Computed values

## Cd4SeS3 in Amm2
PBEsol results
volume: 25.6 Å³/atom

## TaNb2AlB8 in P6/mmm, Ti substituting for Ta, 1 in 4
r2SCAN results
substitution energy: -1.55 eV

## MnWO4 in Cmcm
r2SCAN results
remark: not the ground state
largest spin moment on one atom: 4.322 μB
experiment: MnWO4 (P2/c): ordered moment = 4.6 μB (for Mn, at a low temperature, by neutron powder diffraction, on a polycrystal)

## MnAu5Cu in P4/mmm, neutral Cu vacancy defect (VCu), pure-element reservoirs, 28-atom supercell
PBEsol results
formation energy: 0.53 eV

## A15 Nb3Au
r2SCAN+D3(BJ)-ATM results
density of states within about 0.4 eV of the Fermi level: 1.133 states/eV per atom

## Pd5CdP in P4/mmm, Se substituting for P, 1 in 4
r2SCAN results
lattice constant a: 3.962 Å
lattice constant c: 7.005 Å
mean distance from the doped site to its 8 nearest neighbours: 2.499 Å
change in volume per atom: 1.462 %

## Ta3WS6Se2 in Imm2, Te on the Se site (TeSe), 1-in-4 replacement
rVV10 results
density of states within about 0.4 eV of the Fermi level: 0.534 states/eV per atom

## (101) MoRh3Zn2 surface in P4/mmm, thickness t = 5.4 Å
r2SCAN+SOC results
surface energy: 2.19 J/m2

## MgIn8 in I4/mmm
SOGGA results
remark: doubtful
density of states within about 0.4 eV of the Fermi level: 0.470 states/eV per atom

## Ti4TaNb3C8 in C2/m, neutral Ti vacancy defect (VTi) (site 1 of 2), 48-atom supercell
r2SCAN+D3(BJ)-ATM results
density of states within about 0.4 eV of the Fermi level: 0.258 states/eV per atom

## MnGaGe in P4/nmm
PBEsol results
lattice constant a: 3.878 Å
lattice constant c: 5.754 Å
experiment: a = 3.966, c = 5.885 Å

## Cd2SeTe in I-42d
PBEsol results
electron effective mass: 0.05 m_e